[r2SCAN meta-GGA] BiTl2P2S7 (C2/c, monoclinic): V/N = 26.7 Å³/atom [lab value: volume = 25.30 Å³/atom (175 K, diffraction)]